Calculated properties

According to rev-vdW-DF2, a 2D sheet of alpha-germanium monosulfide (number of layers: 1) has a calculated minimum direct band gap of 1.648 eV. In experiments on bulk GeS (Pnma), the smallest direct gap is 1.6 eV (single crystal, room-temperature absorption).
At the PBE0@PBE level, the (0001) surface of CO2 (P3121) (4.6 Å film) shows a calculated minimum direct band gap of 8.613 eV.
At the HSE06 level, a (110)-oriented surface of B1 barium telluride (12.5 Å thick film) shows a calculated minimum direct band gap of 1.949 eV.
At the PBE+D3(BJ) level, Sb4SeTe5 (Cm) shows a calculated minimum direct band gap of 0.313 eV.
According to PBE, the (11-20) surface of CdHgSeTe (R3m) (8.9 Å film) has a calculated minimum direct band gap of 1.020 eV.
At the PBE level, the (010) surface of InGaPAs (Cm) (6.2 Å film) shows a calculated minimum direct band gap of 0.815 eV.
According to revPBE+D3, Zn2PI (P3m1) has a calculated minimum direct band gap of 0.873 eV.
At the PBEsol level, a slab cut parallel to the (110) plane of indium arsenide (InAs) (about 9 Å thick, with nitrogen in place of the outermost arsenic) shows a calculated minimum direct band gap of 0.163 eV.
At the LDA level, stannous fluoride (SnF2) (P41212) shows a calculated minimum direct band gap of 3.695 eV.
According to PBE, the (11-20) surface of GeSiCSn (R3m) (7.5 Å film) has a calculated minimum direct band gap of 0.262 eV.
At the HSE06 level, a 2D sheet of MoSeTe (Pnma) (N = 2 layers) shows a calculated minimum direct band gap of 1.657 eV.
According to HSE06@PBE, a slab cut parallel to the (100) plane of magnesium metasilicate (MgSiO3) (roughly 10 angstroms thick, using the ordered phase's crystallographic axes) has a calculated minimum direct band gap of 5.031 eV.
According to HSE06@PBE, a (11-20)-oriented surface of Pb3SSeTe (P3m1) (10.9 Å thick film) has a calculated minimum direct band gap of 1.264 eV.
At the HSE06@PBE level, a (010)-oriented surface of TlBS3 (P21/c) (17.6 Å thick film) shows a calculated minimum direct band gap of 2.959 eV.
According to LDA, a (100)-oriented surface of ordered In0.2Al0.8P0.6As0.4 (Imm2) (6.0 Å thick film) has a calculated minimum direct band gap of 0.547 eV.
At the HSE06@PBE level, a (010)-oriented surface of ordered Ge0.5Si0.5O2 (Pc) (14.1 Å thick film) shows a calculated minimum direct band gap of 4.915 eV.
According to PBE, a (11-20)-oriented surface of PbSnSeTe (R3m) (8.8 Å thick film) has a calculated minimum direct band gap of 0.819 eV.
At the HSEsol level, a (11-20)-oriented surface of ordered AlP0.5As0.5 (R3m) (9.9 Å thick film) shows a calculated minimum direct band gap of 1.935 eV.
According to HSE06, C40 chromium disilicide has a calculated minimum direct band gap of 1.631 eV. When it is measured, the smallest direct gap is 0.67 eV (optical absorption).
According to PBE+D3(BJ), a 2D sheet of ordered SnS1.5Se0.5 (Pm) (N = 2 layers) has a calculated minimum direct band gap of 1.081 eV.
According to LDA, a (11-20)-oriented surface of barium carbonate (BaCO3) (R3m) (10.8 Å thick film) has a calculated minimum direct band gap of 3.968 eV.
According to PBE, a slab cut parallel to the (010) plane of InGaAlAs3 (approximately 10 Å in thickness, {100}-oriented in the parent tetragonal frame, antimony in place of the outermost arsenic) has a calculated minimum direct band gap of 0.449 eV.
At the HSEsol level, a (100)-oriented surface of ordered Mg0.4Cd0.2Hg0.4S (I-4m2) (8.2 Å thick film) (remark: doubtful: the cells may differ in a second way, such as a distortion that only some of them made, so their differences needn't come from the stated change) shows a calculated minimum direct band gap of 2.398 eV.
At the HSE06@PBE level, a slab cut parallel to the (11-20) plane of ordered Mg0.5Zn0.5O (~8 Å slab cut parallel to the {110} planes of the cubic parent structure) shows a calculated minimum direct band gap of 3.779 eV.